Within AM05, BaSbAs (space group P3m1) is found to have a ΔH_f of -0.72 eV atom⁻¹.
Mn2EuSb2 (space group P-3m1) was studied in DFT (PBEsol) (remark: not the ground state), where its ΔH_f equals -0.16 eV atom⁻¹.
NiGeO3 (space group R3c) was studied in DFT (PBEsol) (remark: not the ground state), where its atomic volume equals 9.4 A^3/atom.
KSbF6 (space group R-3) was studied in r2SCAN meta-GGA (remark: doubtful: two programs disagree under PBEsol), where its static relative permittivity equals 5.6.
Within DFT (PBEsol), Ga2PtRuTi2 (space group P-6m2) is found to have a ρ(300 K) of 29.1 micro-ohm cm.
chalcopyrite SnMgAs2 was studied in HSE06 hybrid DFT, where its ΔH_f equals -0.40 eV atom⁻¹.
Within Stillinger-Weber (force field), HgZn4Te5 (space group I-4m2) is found to have an atomic volume of 29.4 A^3/atom.
Within HSEsol+SOC, HfInSe (space group P4/nmm) is found to have an electronic density of states near the Fermi level (within about 0.2 eV) of 0.278 states/eV per atom.
La2SbSe (space group P4/mmm) was studied in DFT-LDA, where its ΔH_f equals -1.65 eV atom⁻¹.
HfS (space group I41md) (-3% biaxial strain in the (001) plane) was studied in AM05, where its E(ε) − E(0) equals 32.85 meV/atom and its mean biaxial stress (tension positive) equals -10.98 GPa.
Within r2SCAN meta-GGA, Mg4P6As12S (space group I-43m) is found to have an atomic volume of 26.0 A^3/atom.
Sr2Ge4Sb3As (space group Cm) (on the lattice of Sr2Sn4Sb3As) was studied in PET-OMAD-S (machine-learned potential) (remark: without LO-TO splitting), where its highest phonon wavenumber at q = 0 (without LO–TO splitting) equals 168 cm⁻¹.
Within EAM (force field), Al3PtTa2 (space group P63/mmc) (remark: doubtful: it relaxed to a cell whose proportions differ from the given one's by over 8%; without LO-TO splitting) is found to have a highest phonon wavenumber at q = 0 (without LO–TO splitting) of 426 cm⁻¹.
Within r2SCAN meta-GGA, GaIn3NAs3 (space group Cm) is found to have a ΔH_f of -0.14 eV atom⁻¹.
As measured, unstrained SnFe3 (P63/mmc) has a volume of 13.98 Å³/atom (diffraction). D019 SnFe3 (space group P63/mmc) (-2.4% isotropic strain within the (0001) plane) was studied in r2SCAN meta-GGA, where its atomic volume equals 13.7 A^3/atom.
CrMoV2 (space group F-43m) (+1.5% isotropic strain within the (001) plane) was studied in r2SCAN meta-GGA, where its calculated bandgap energy equals 0.00 eV.
Within HSE06 hybrid DFT, Al2CaBa2As4 (space group C2/m) is found to have a calculated E_g^dir of 0.948 eV.
Pb4SSe2Te (space group P-4m2) was studied in DFT (PBEsol), where its electron effective mass m* equals 0.54 m_0.
Within HISS, Al4CdP4Te (space group R3m) (uniaxially strained by +1% along [11-20]) is found to have a calculated E_g^dir of 1.982 eV, an E(ε) − E(0) of 0.822 meV/atom and a σ (uniaxial, tension positive) of 1.162 GPa.
Within SevenNet-0 (machine-learned potential), Al5Ta3 (space group Cmmm) is found to have a lowest zone-centre optic mode frequency (negative when imaginary) of 69.88 cm⁻¹.
Hg3ZnPt4Hf4 (space group P-1) was studied in r2SCAN meta-GGA (remark: doubtful: the cell and its end members may not have kept one structure), where its E_mix (ref. HfPtZn and HfPtHg, both Cmcm) equals 3.785 meV/atom.
Within r2SCAN meta-GGA, MoCr3Nb2 (space group R-3m) is found to have a lowest zone-centre optic mode frequency (negative when imaginary) of 159.7 cm⁻¹.
In the lab, Cu2GeS3 (Cc) shows a band gap of 1.59 eV (exciton photoluminescence). Within optPBE-vdW, copper germanium sulfide (space group Imm2) is found to have a calculated bandgap energy of 0.00 eV.
Within HSE06 hybrid DFT, Rh3As2 (space group P-4m2) is found to have an electronic density of states near the Fermi level (within about 0.4 eV) of 0.352 states/eV per atom and a maximum phonon frequency at Γ (simulation cell) of 275.6 cm⁻¹.
InNdOSe2 (space group P4/nmm) (under an applied pressure of 1.5 GPa) was studied in PBEsol+SOC, where its magnetic moment equals 0.57 μB per atom.
Within DFT (PBEsol), Zn6S3Se2Te (space group P3m1) (+0.75% isotropic strain within the (0001) plane) is found to have a calculated E_g^dir of 0.299 eV.
Within r2SCAN meta-GGA, Cs5AuO2Te (space group P4/mmm) (remark: doubtful) is found to have a directionally averaged hole effective mass (harmonic mean) of 1.947 m_0.
PdPt3Zn4 (space group P4/mmm) was studied in HSE06 hybrid DFT, where its electronic density of states near the Fermi level (within about 0.2 eV) equals 0.161 states/eV per atom.
Within HSE06 hybrid DFT, Al6WNbNi4 (space group C2/m) (at the lattice parameters of Ti4NbWAl6) is found to have a calculated bandgap energy of 0.00 eV.
Within rigid-ion Morse (force field), LiNbO3-type ZnSnO3 (space group R3c) (+1% biaxial strain in the (11-20) plane) is found to have an E(ε) − E(0) of 2.284 meV/atom and a mean biaxial stress (tension positive) of 3.261 GPa.
GaPdLa2 (space group P4/mmm) was studied in DFT (PBEsol), where its compression modulus equals 67 GPa.
NbLiCu4 (space group F-43m) was studied in r2SCAN meta-GGA, where its ΔH_f equals 0.14 eV atom⁻¹.